Computed values

According to GGA-PBEsol, Cd₂SO (space group P4/mmm, no. 123) ((110) biaxial strain, ε = -1%) has an average volume per atom of 16.2 A^3/atom. According to LAK, Ag₆SnSb (space group Pmm2, no. 25) ((001) biaxial strain, ε = +3%) has a mean density of states in a window of roughly ±0.2 eV centred on EF of 0.232 states/eV per atom. According to PET-OMat-S (machine-learned potential), a sheet of SnO (+1.6% in-plane uniaxial strain perpendicular to the shortest lattice vector) has an E_strain of -0.021 meV per atom and a uniaxial stress (tension positive) of 0.023 N/m. Experiment gives Y2Si2O7 (P21/m) a = 5.036, b = 8.065, c = 7.327 Å (single crystal, single-crystal X-ray diffraction, on the paper's own axes). Experiment gives Y2Si2O7 (phase not stated) a density of 4.06 g/cm³. According to r²SCAN, Y₂Si₂O₇ (space group P2₁/m, no. 11) has a unit-cell parameter a of 5.038 Å, a cell length b of 8.074 Å, a c lattice constant of 7.342 Å, a volumetric mass density of 4.064 g cm⁻³, a nearest-neighbor distance averaged over all atoms of 1.725 Å and a β (conventional cell) of 108.8 °. At the vdW-DF-C09 level, GeZr2O6 (space group C222) shows an average volume per atom of 22.0 A^3/atom. According to GGA-PBEsol, NaLiAs2Se4 (space group Cm) has a conduction-band effective mass of 0.12 m_0. At the GGA-PBE level, NiZnInSb (space group P3m1, no. 156) ((0001) biaxial strain, ε = +1%) shows a unit-cell parameter a of 4.285 Å, a c lattice constant of 5.053 Å, a volumetric mass density of 7.455 g cm⁻³, a nearest-neighbor distance averaged over all atoms of 2.603 Å, a distance from indium to the closest atom in its first coordination shell of 2.693 Å and a maximum distance from In to its first-shell neighbors of 2.874 Å. According to LDA, SnPSe₃ (space group P2₁/c, no. 14) (remark: doubtful: the k-points may have missed a band edge, or a crossing of bands) has a conduction-band effective mass of 0.48 m_0. At the rev-vdW-DF2 level, CaSrTi2O6 (space group Pmm2) shows a calculated VBM–CBM gap of 2.01 eV. According to GGA-PBEsol, a sheet of WTe2 (+1% biaxial strain in its plane) has a CBM depth below vacuum of 3.70 eV. According to GGA-PBE, BC8 Si ((001) biaxial strain, ε = +2%) has an E_strain of 8.564 meV per atom and a mean in-plane stress σ∥ (positive = tensile) of 3.675 GPa. At the LDA level, MnFeSeTe (space group Pmm2) shows an average volume per atom of 19.0 A^3/atom. According to SevenNet-l3i5 (machine-learned potential), KLaHf2O6 (space group P4/mmm) has a Voigt–Reuss–Hill shear modulus of 88.26 GPa, a Young's modulus E in the Hill approximation of 224.8 GPa, a second-order elastic constant C11 of 309.3 GPa, a second-order elastic constant C12 of 72.28 GPa, a second-order elastic constant C13 of 97.57 GPa and a second-order elastic constant C33 of 341.7 GPa. According to PET-MAD-S 1.6 (machine-learned potential), Ge₃Si₃C (space group Cm, no. 8) has a bulk elastic modulus of 96 GPa. According to rev-vdW-DF2, Si2C3 (space group Imma) (remark: doubtful: the k-mesh, or the interpolation on it, may be too coarse) has a mean density of states in a window of roughly ±0.2 eV centred on EF of 0.249 states/eV per atom. According to TPSS, Ag₃AsSe₃ (space group R3c, no. 161) (pressurized to 4.5 GPa) has a calculated direct band gap of 1.011 eV. According to GGA-PBEsol, Cd3HgTe4 (space group Cm) (-1% biaxial strain in the (100) plane) has a unit-cell parameter a of 15.35 Å, a cell length b of 4.554 Å, a c lattice constant of 7.877 Å, a volumetric mass density of 6.416 g cm⁻³, a nearest-neighbor distance averaged over all atoms of 2.800 Å and a distance from tellurium to the closest atom in its first coordination shell of 2.798 Å. According to GGA-PBE, FeNiO2 (space group P3m1) (-3.6% biaxial strain in the (0001) plane) has an out-of-plane strain ε⊥ for the (0001) orientation of 5.032 %. According to GGA-PBEsol, Sr2Ca2Bi2O (space group Imm2) has a volumetric mass density of 5.724 g cm⁻³, a nearest-neighbor distance averaged over all atoms of 2.775 Å, a unit-cell parameter a of 4.782 Å, a cell length b of 4.874 Å, a c lattice constant of 17.16 Å and an avg. NN distance at the Bi site (9 neighbors) of 3.412 Å. At the GGA-PBEsol level, HfTiSe₂Te₂ (space group P2/m, no. 10) shows an average volume per atom of 24.9 A^3/atom. At the r²SCAN level, GaAl₂B₂As₅ (space group Imm2, no. 44) (-3% strain along [100], no Poisson relaxation) shows a nearest-neighbor distance averaged over all atoms of 2.258 Å, a distance from arsenic to the closest atom in its first coordination shell of 2.136 Å and a maximum distance from As to its first-shell neighbors of 2.390 Å. Experiment gives unstrained BaTiO3 (Pm-3m) a band gap of 3.41 eV (thermal gap from high-temperature equilibrium conductivity (above 600 C), conductivity minimum vs PO2). According to GW (G0W0@PBEsol), cubic perovskite BaTiO₃ ((111) biaxial strain, ε = +2.4%) has a calculated direct band gap of 2.901 eV. Measurements on SiC (3C, F-43m) find a smallest direct gap of 5.8 eV (X5v-X1c critical point transition, assigned with band calculation, reflectivity). At the optB88-vdW level, 24R-SiC (space group R3m, no. 160) shows a calculated direct band gap of 3.171 eV. At the GGA-PBEsol level, RuRh₂CoAl₄ (space group P4mm, no. 99) ((001)-plane biaxial strain: -2.25%, cell clamped out of plane) shows a calculated VBM–CBM gap of 0.00 eV.